## LiPd2Cd in Fm-3m, no. 225
r²SCAN results
lowest q = 0 optical phonon frequency ν_opt (minus sign if imaginary): 121.1 1/cm

## ZrTiN2 in P4/mmm, no. 123
PBEsol results
average volume per atom: 10.7 Å³/atom

## germanium(II) selenide, sheet, uniaxial Δa/a_0 = +1.5%, with a the shortest lattice vector
GLLB-SC results
calculated band-gap energy: 1.56 eV

## GeS in R3m
PW91 results
lowest q = 0 optical phonon frequency ν_opt (minus sign if imaginary): 123.5 1/cm

## HgAg6Cl8 in Fm-3m, no. 225
revTPSS results
remark: doubtful: it includes the strain energy of another functional's geometry
formation enthalpy: -0.37 eV/atom

## AlBP2 in P-6m2, no. 187
r²SCAN+rVV10 results
average volume per atom: 21.4 Å³/atom

## SnPtSe4, sheet
GLLB-SC results
calculated lowest direct band-gap energy E_dir: 1.858 eV

## AlN in F-43m, +0.8% uniaxial strain along [111]
PBE results
calculated lowest direct band-gap energy E_dir: 3.865 eV
experiment: AlN (F-43m): smallest direct gap 5.93 eV (film, spectroscopic ellipsometry)

## fluorite TiO2 in Fm-3m
PET-OMAD-S (machine-learned potential) results
average volume per atom: 9.1 Å³/atom
experiment: TiO2 (P42/mnm): volume 10.40 Å³/atom (diffraction)

## Lu5Sn3 in P63/mcm, no. 193
AM05 results
remark: doubtful: it includes the strain energy of another functional's geometry
formation enthalpy: -0.68 eV/atom

## InAlPAs in P3m1, -2.4% biaxial strain in the (0001) plane
revPBE+D3(BJ) results
strain energy E_s: 13.24 meV atom⁻¹
⟨σ_∥⟩ (tension positive): -3.863 GPa

## hcp elemental cadmium in P63/mmc, no. 194
LAK results
electronic density of states near the Fermi level (within about 0.2 eV): 0.228 states/eV per atom